1. Lu-Fe-Al compound LuFe4Al8 (space group I4/mmm, no. 139): vdW-DF-C09 density of states within about 0.4 eV of the Fermi level 0.594 states/eV per atom, spin polarisation near the Fermi level -25.67 %, largest spin moment on one atom 1.412 μB [observed: ordered moment = 1.3 μB (for Fe)]
2. Ir-Ni compound Ir2Ni (space group Pnma, no. 62), (001) surface plane, 3.9 Å film: hybrid DFT (HSE06) net moment 0.58 μB per atom
3. ordered AlP0.6As0.4 (space group C2, no. 5): PET-MAD-S 1.6 (machine-learned potential) volume 21.4 Å³ per atom
4. iron cobalt nickel boride (Fe4Co3NiB4) (space group Amm2, no. 38), molybdenum on the iron site (site 2 of 3), 1 in 12: DFT-PBEsol density of states within about 0.4 eV of the Fermi level 0.929 states/eV per atom, spin polarisation near the Fermi level -26.97 %, net spin moment of the cell 23.93 μB, largest spin moment on one atom 1.704 μB
5. VY2AsO8 (space group I-4m2, no. 119), (100) surface plane, 3.5 Å film: vdW-DF-cx ionization potential 7.16 eV
6. YAsTe (space group P4/nmm, no. 129), neutral missing tellurium atom, 48-atom cell: r2SCAN+SOC density of states within about 0.4 eV of the Fermi level 0.222 states/eV per atom
7. Ag2TeS (space group Pc), neutral Ag vacancy (next to 3 Ag, 1 S and 2 Te), 32-atom cell: MGGAC calculated widest gap near the Fermi level 0.862 eV, calculated gap between filled and empty levels 0.000 eV
8. LuWO4 (space group P2/c), (010) surface, 11.0 Å film: hybrid DFT (HSE06) (remark: doubtful: it includes the strain energy of another functional's geometry) surface energy 0.61 J/m²
9. manganese gallium germanide (MnGaGe) (space group P4/nmm, no. 129), zinc on the manganese site, 1 in 8: PBEsol+DMFT largest lasting moment of a d shell in the paramagnet 2.521 μB, largest instantaneous moment of a d shell 2.967 μB
10. La3NTeSe (space group P21/m): DFT (r2SCAN) volume 30.9 Å³ per atom
11. ordered Zr0.5Ti0.5Zn2 (space group F-43m, no. 216), neutral missing zinc atom, 24-atom cell: AM05 (remark: doubtful) net spin moment of the cell 7.56 μB
12. strontium zinc oxide (Sr2ZnO3) (space group Immm, no. 71), phosphorus on the oxygen site (next to 1 Zn), 1 in 15: r2SCAN+D4 substitution energy 5.59 eV
13. Hf-Ag-Zn compound HfAgZn, thin (11-20)-oriented layer, about 9 Å thick, with Mg for the outermost Ag: hybrid DFT (HSE06) density of states within about 0.2 eV of the Fermi level 0.527 states/eV per atom
14. Mg-La-Sn compound MgLaSn2 (space group I-42m, no. 121): MGGAC density of states within about 0.4 eV of the Fermi level 0.238 states/eV per atom
15. gold copper germanide (Au8CuGe2) (space group C2/m, no. 12), (010) surface plane, 5.3 Å film: DFT (LDA) calculated band gap 0.00 eV
16. Fr3HCl2 (space group P-3m1, no. 164), barium on the francium site (next to 3 Cl and 3 H), 1 in 12: DFT (r2SCAN) (remark: doubtful: the cell, or its vacuum, may be too small for this result) substitution energy 0.08 eV
17. Ru-Co-Cu compound Ru2CoCu (space group P-6m2, no. 187), (11-20) surface plane, 5.2 Å film: HSEsol (remark: doubtful: it includes the strain energy of another functional's geometry) surface energy 2.20 J/m²
18. platinum indium fluoride (PtInF6) (space group C2/m, no. 12): r2SCAN+D3(BJ) energy of formation -1.92 eV per atom
19. V-Ni-Ga compound VNi14Ga (space group P4/mmm, no. 123), neutral interstitial hydrogen atom, 32-atom cell: DFT-PBEsol density of states within about 0.4 eV of the Fermi level 1.347 states/eV per atom, spin polarisation near the Fermi level -32.67 %, net spin moment of the cell 8.28 μB, largest spin moment on one atom 0.638 μB
20. Ta-Fe-Rh-Zn compound TaFeRhZn (space group F-43m, no. 216), tin on the tantalum site, 1 in 8: DFT (r2SCAN) density of states within about 0.4 eV of the Fermi level 0.285 states/eV per atom
21. RbPS3 (space group Immm, no. 71), neutral missing sulfur atom (3-fold site), 40-atom cell, from the pure elements: DFT (r2SCAN) defect formation energy 1.07 eV
22. barium manganese platinum oxide (BaMnPtO6) (space group P312, no. 149), (11-20) surface plane, 5.1 Å film: DFT-PBEsol ionization potential 5.88 eV
23. Au2GeSb (space group R-3m, no. 166), (11-20) surface plane, 5.9 Å film: hybrid DFT (HSE06) work function 4.74 eV
24. lithium vanadium oxide (Li3VO4) (space group P2/c, no. 13): DFT-PBEsol calculated band gap 2.17 eV [observed: Li3VO4 (Pmn21): optical gap = 3.87 eV (single crystal, UV-visible transmission edge)]